Calculated properties

We ran r2SCAN on CaGeO<sub>3</sub> perovskite [Pnma] and found that its electronic permittivity is 4.08, its ionic permittivity is 14.0, its refractive index is 2.02, its birefringence is 0.008, its reflectance below the gap is 0.114 and its electronic polarisability is 6.26 Å³ per formula unit. When BiPdSbO<sub>6</sub> [P312] is calculated with r2SCAN, the electronic permittivity is 6.88, the ionic permittivity is 16.3, the refractive index is 2.62, the birefringence is 0.141, the reflectance below the gap is 0.201 and the electronic polarisability is 18.8 Å³ per formula unit. When KGeON [Pca2<sub>1</sub>] is calculated with r2SCAN, the electronic permittivity is 3.36, the ionic permittivity is 4.44, the refractive index is 1.83, the birefringence is 0.127, the reflectance below the gap is 0.086 and the electronic polarisability is 6.37 Å³ per formula unit. When CaP<sub>4</sub> [P2<sub>1</sub>/c] is calculated with HSE06, the electronic permittivity is 7.32, the refractive index is 2.71, the birefringence is 0.421, the reflectance below the gap is 0.212 and the electronic polarisability is 18.8 Å³ per formula unit. We ran r2SCAN and r2SCAN+rVV10 on SnI<sub>2</sub> [C2/m] and found that its electronic permittivity is 7.42, its refractive index is 2.72, its birefringence is 0.286, its reflectance below the gap is 0.214, its electronic polarisability is 18.7 Å³ per formula unit and its highest polar longitudinal frequency is 142 cm-1. When ZrVO4 [C2/m] is calculated with HSE06, the electronic permittivity is 4.30, the refractive index is 2.07, the birefringence is 0.096, the reflectance below the gap is 0.122 and the electronic polarisability is 9.86 Å³ per formula unit. Measurements on TiO2 (phase not stated) find a refractive index of 2.584 (single crystal). Measurements on TiO2 (rutile, P42/mnm) find an electronic permittivity of 7.3 (square of refractive index) and a size of the birefringence of 0.28 (at 589 nm). When ramsdellite-type TiO<sub>2</sub> is calculated with HSE06, the electronic permittivity is 5.13, the refractive index is 2.26, the birefringence is 0.369, the reflectance below the gap is 0.150 and the electronic polarisability is 4.70 Å³ per formula unit. When BaSrGa<sub>4</sub>O<sub>8</sub> [Imm2] is calculated with r2SCAN, the electronic permittivity is 3.26, the ionic permittivity is 7.98, the refractive index is 1.80, the birefringence is 0.041, the reflectance below the gap is 0.082 and the electronic polarisability is 21.0 Å³ per formula unit. We ran r2SCAN+U and HSE06 on Na<sub>6</sub>MnO<sub>4</sub> [P6<sub>3</sub>mc] and found that its electronic permittivity is 2.94, its ionic permittivity is 6.04, its refractive index is 1.72, its birefringence is 0.022, its reflectance below the gap is 0.069 and its electronic polarisability is 13.9 Å³ per formula unit. We ran r2SCAN and r2SCAN+rVV10 on BaY<sub>2</sub>Te<sub>4</sub> [Pnma] and found that its electronic permittivity is 7.51, its ionic permittivity is 7.41, its refractive index is 2.74, its birefringence is 0.078, its reflectance below the gap is 0.217 and its electronic polarisability is 40.4 Å³ per formula unit. As measured, MgTa2O6 (P42/mnm) has a refractive index of 2.18 (along c, direct focusing in a polarizing microscope). When MgTa2O6 [P321] is calculated with r2SCAN, the electronic permittivity is 4.79, the ionic permittivity is 29.3, the refractive index is 2.19, the birefringence is 0.125, the reflectance below the gap is 0.139 and the electronic polarisability is 13.2 Å³ per formula unit. We ran HSE06 on BaIrTeO6 [P312] and found that its electronic permittivity is 3.90, its refractive index is 1.98, its birefringence is 0.340, its reflectance below the gap is 0.108 and its electronic polarisability is 16.4 Å³ per formula unit. Experiment gives CaCl2 (Pnnm) a refractive index of 1.52 (at 589 nm, 298 K). We ran HSE06 on orthorhombic CaCl<sub>2</sub> [Pnnm] and found that its electronic permittivity is 2.65, its refractive index is 1.63, its birefringence is 0.022, its reflectance below the gap is 0.057 and its electronic polarisability is 6.94 Å³ per formula unit. When InF<sub>2</sub> [C2/c] is calculated with HSE06, the electronic permittivity is 3.12, the refractive index is 1.77, the birefringence is 0.076, the reflectance below the gap is 0.077 and the electronic polarisability is 4.89 Å³ per formula unit. When AgNb<sub>3</sub>O<sub>8</sub> [Ibam] is calculated with r2SCAN, the electronic permittivity is 6.49, the ionic permittivity is 46.6, the refractive index is 2.55, the birefringence is 0.105, the reflectance below the gap is 0.190 and the electronic polarisability is 20.8 Å³ per formula unit. We ran HSE06 on NpCl<sub>4</sub> [I4<sub>1</sub>/amd] and found that its electronic permittivity is 4.12, its refractive index is 2.03, its birefringence is 0.174, its reflectance below the gap is 0.115 and its electronic polarisability is 15.6 Å³ per formula unit.